Experiment gives Ta (Im-3m) a volume of 18.06 Å³/atom (diffraction). We ran PBE on Ta (Im-3m) and found that its volume per atom is 18.3 Å³/atom.

We ran PBEsol on SrCaRu₂O₆ (I4̄2m) (-1.6% biaxial strain in the (001) plane) and found that its volume per atom is 11.3 Å³/atom.

When TiV₄Si₃ (I4/mcm) (+3% biaxial strain in the (001) plane) is calculated with SevenNet-0 (machine-learned potential), the volume per atom is 13.9 Å³/atom.

When W2Co2CuAl3 (Pmmm) is calculated with PET-MAD-S 1.6 (machine-learned potential), the volume per atom is 13.2 Å³/atom.

We ran PET-OMat-S (machine-learned potential) on CaSrNb₂O₆ (P4/mmm) and found that its volume per atom is 13.5 Å³/atom.

When Zn₂SSe (P4̄m2) is calculated with PBEsol, the volume per atom is 20.8 Å³/atom.

We ran PBE+U on SrSb₂Cr₂O₈ (R3̄) and found that its volume per atom is 13.9 Å³/atom.

We ran r2SCAN+D3(BJ) on Ag₂HgSiTe₄ (I4̄2m) and found that its volume per atom is 31.0 Å³/atom.

Experimentally, unstrained Li2CrF6 (P21/c) has a volume of 10.38 Å³/atom (diffraction). When Li₂CrF₆ (P4₂/mnm) (-0.5% uniaxial strain along [001]) is calculated with PBEsol, the volume per atom is 10.2 Å³/atom.

We ran PBEsol on HfSnSi2O8 (I-4m2) (-0.5% uniaxial strain along [001]) and found that its volume per atom is 10.8 Å³/atom.

We ran PET-OMat-S (machine-learned potential) on SiGe (P63/mmc) (+1.2% uniaxial strain along [11-20]) and found that its volume per atom is 22.1 Å³/atom.

When PdAu (R3̄m) (+2.4% uniaxial strain along [1-100]) is calculated with EAM (force field), the volume per atom is 15.9 Å³/atom.

When AgBiO₂ (C2/m) (-1.2% uniaxial strain along [001]) is calculated with PBEsol, the volume per atom is 17.9 Å³/atom.

We ran LDA on Sc₂ZnSi (P4/mmm) (at 6 GPa) and found that its volume per atom is 16.0 Å³/atom.

We ran PBE on Gd₂EuO₃ (Imm2) and found that its volume per atom is 19.9 Å³/atom.

When TiRu₃O₈ (C2/m) (-3% uniaxial strain along [001]) is calculated with LDA, the volume per atom is 10.1 Å³/atom.

When CoCuAl₅ (Cm) (-1.2% uniaxial strain along [010]) is calculated with PBEsol, the volume per atom is 14.1 Å³/atom.

In the lab, unstrained InAs (F-43m) shows a volume of 27.79 Å³/atom (diffraction). When zinc-blende indium arsenide (+1% uniaxial strain along [001]) is calculated with GFN1-xTB (tight binding), the volume per atom is 28.2 Å³/atom.

We ran r2SCAN on InAuSb₂ (P4̄m2) and found that its volume per atom is 32.1 Å³/atom.

We ran PET-OMAD-S (machine-learned potential) on normal spinel magnesium gallate (-1% biaxial strain in the (001) plane) and found that its volume per atom is 10.4 Å³/atom.

We ran PET-OMat-S (machine-learned potential) on Fe₃CoPd₂ (P3m1) and found that its volume per atom is 13.0 Å³/atom.

When TiMoS₄ (P6̄m2) is calculated with GFN1-xTB (tight binding) (remark: doubtful: it relaxed to a cell whose proportions differ from the given one's by over 8%), the volume per atom is 17.6 Å³/atom.

We ran PBE on SrPbTi2O6 (Pmm2) (at 4 GPa) and found that its volume per atom is 12.3 Å³/atom.

When TiSi₃O₈ (R3m) is calculated with rigid-ion Morse (force field), the volume per atom is 18.5 Å³/atom.

We ran SevenNet-l3i5 (machine-learned potential) on ScTaInC (P3m1) (P3m1 order with 17% unlike pairs) and found that its volume per atom is 16.9 Å³/atom.

When PtNi₅Al₂ (R3̄m) (at 6 GPa) is calculated with PBEsol, the volume per atom is 11.4 Å³/atom.

When ZrBrCl (P4/nmm) is calculated with PBE, the volume per atom is 23.1 Å³/atom.

We ran PBE on InCrO₃ (Pna2₁) (+2.4% biaxial strain in the (100) plane) and found that its volume per atom is 11.2 Å³/atom.

In the lab, Al (Fm-3m) shows a volume of 16.60 Å³/atom (diffraction). When dhcp Al (P63/mmc) (started as P63/mmc) is calculated with SevenNet-l3i5 (machine-learned potential), the volume per atom is 16.5 Å³/atom.

As measured, Rh (Fm-3m) at ambient pressure has a volume of 13.75 Å³/atom (diffraction). We ran PBEsol on Rh (Fm-3m) (at 10 GPa) and found that its volume per atom is 13.1 Å³/atom.

We ran PBE on HfTiSi₂ (P2₁/m) (-1% uniaxial strain along [010]) and found that its volume per atom is 16.0 Å³/atom.

When B₂TaNbO₈ (I4̄m2) (+2% uniaxial strain along [110]) is calculated with MACE-MPA-0 (machine-learned potential), the volume per atom is 9.2 Å³/atom.